Computed values

DFT-HSE06 gives Li2B4O7 (I41cd) a static permittivity of 5.5. In the lab, it shows a static permittivity of 9.5 (single crystal, (110)-cut <001>-propagation SAW substrate).
DFT (LDA) gives monoclinic zinc tungsten oxide (P2/c, No. 13) a static permittivity of 17.9. Measurements on it find a static permittivity of 15 (microwave permittivity).
DFT (LDA) gives cubic scandium(III) fluoride a static permittivity of 8.0.
r2SCAN+rVV10 predicts that orthorhombic LaGaO3 (Pnma) has a static permittivity of 26.0. When it is measured, the static permittivity is 25 (perovskite, 298 K).
r2SCAN+D3 gives beta-gallium monosulfide a static permittivity of 8.0. As measured, it has a static permittivity of 8.63 (average over crystal directions).
r2SCAN+rVV10 predicts that c-boron nitride has a static permittivity of 6.9. As measured, BN (F-43m) has a static permittivity of 7.1 (zincblende).
PBE+D3 predicts that monoclinic calcium gadolinium oxoborate (Cm, No. 8) has a static permittivity of 11.3. In experiments on it, the static permittivity is 9.4 (along a, capacitance at 100 kHz).
revPBE+D3 predicts that NdAlO3 (R-3c) has a static permittivity of 24.0. In experiments on it, the static permittivity is 22.5 (approximate).
B3LYP gives fluorite-type strontium difluoride a static permittivity of 7.1. As measured, SrF2 (Fm-3m) has a static permittivity of 6.5 (fluorite, 298 K).
r2SCANh gives cubic bismuth orthosilicate (I-43d, No. 220) a static permittivity of 15.0. As measured, it has a static permittivity of 13.3 (ceramic, at 15 GHz, tape sintered at 900 C).
PBEsol+U gives CoBr2 (P-3m1) (remark: on the crystal relaxed again in that) a static permittivity of 6.2.
BLYP predicts that 2H-MoSe2 (P63/mmc) (remark: it relaxed far from the starting structure) has a static permittivity of 7.5. When it is measured, the static permittivity is 17.8 (2H, in the basal plane, infrared reflectivity).
r2SCANh predicts that malayaite (CaSnSiO5) has a static permittivity of 17.1. Experimentally, CaSnSiO5 (C2/c) has a static permittivity of 11.4 (polycrystal, microwave dielectric measurement).
DFT-PBEsol predicts that 3C-SiC (F-43m) has a static permittivity of 10.4. In the lab, it shows a static permittivity of 9.6 (3C, 298 K).
HSEsol gives orthorhombic terbium manganite (Pnma, No. 62) a static permittivity of 16.7. Measurements on TbMnO3 (Pnma) find a static permittivity of 16.27 (single crystal, along a, 300 K, infrared reflectivity).
DFT-PBE gives β-lithium metagallate a static permittivity of 7.3. As measured, it has a static permittivity of 8.5 (for longitudinal-wave transducer element).